First-principles data

MgPd14In (space group P4/mmm), neutral vacant palladium site (VPd) (site 1 of 5), 32-atom simulation cell
functional: DFT-PBEsol
average DOS within approximately ±0.4 eV of the Fermi level: 1.126 states/eV per atom

W4Sn2TeS7Se4 (space group P1)
functional: rev-vdW-DF2
average DOS within approximately ±0.4 eV of the Fermi level: 0.276 states/eV per atom
mixing energy relative to W2SnS4Se2 and W2SnTe4Se2 in the Cm structure: 1.487 meV atom⁻¹

Ti2CrMoC4 (space group P-1), neutral vacant titanium site (VTi), 32-atom simulation cell
functional: DFT-r2SCAN
average DOS within approximately ±0.4 eV of the Fermi level: 0.343 states/eV per atom
degree of spin polarisation around EF: 2.37 %
total spin magnetic moment of the cell: 0.115 Bohr magnetons
maximum spin magnetic moment on a single atom: 1.843 Bohr magnetons

NbPt6Sn (space group P4/mmm), neutral hydrogen at an interstitial site (H_i), 32-atom simulation cell
functional: r²SCAN+SOC
average DOS within approximately ±0.4 eV of the Fermi level: 0.576 states/eV per atom

Ba2Pd6GeAs (space group R-3m), neutral vacant barium site (VBa), 30-atom simulation cell
functional: DFT-PBEsol
average DOS within approximately ±0.4 eV of the Fermi level: 0.388 states/eV per atom

Ba2Pt3PdGa4 (space group C222), neutral palladium on the gallium site (PdGa) (site 1 of 3), 30-atom simulation cell
functional: HSE12
average DOS within approximately ±0.4 eV of the Fermi level: 0.383 states/eV per atom

TaPd2 (space group Immm), substitutional platinum impurity at the palladium site (PtPd), site fraction 1/18
functional: DFT-HSE06
average DOS within approximately ±0.4 eV of the Fermi level: 0.449 states/eV per atom

AgCu2GaS4 (space group I-42m), substitutional silicon impurity at the gallium site (SiGa), site fraction 1/4
functional: DFT-PBEsol
average DOS within approximately ±0.4 eV of the Fermi level: 0.575 states/eV per atom

Co2Zr3Si4 (space group C2/m), substitutional hafnium impurity at the zirconium site (HfZr) (13-fold site), site fraction 1/9
functional: DFT-PBEsol
average DOS within approximately ±0.4 eV of the Fermi level: 0.600 states/eV per atom

Mg3Zr4 (space group P63/m), neutral Zr vacancy (next to 3 Mg and 9 Zr), 28-atom cell
functional: revTPSS
average DOS within approximately ±0.4 eV of the Fermi level: 0.953 states/eV per atom

MgSc4RuGa2 (space group R-3m)
functional: MS0
average DOS within approximately ±0.4 eV of the Fermi level: 0.427 states/eV per atom

V5S8 (space group C2/m)
functional: DFT-r2SCAN
average DOS within approximately ±0.4 eV of the Fermi level: 0.498 states/eV per atom
degree of spin polarisation around EF: 17.45 %
maximum spin magnetic moment on a single atom: 1.701 Bohr magnetons
experiment: ordered moment = 1.5 μB (for V, neutron diffraction)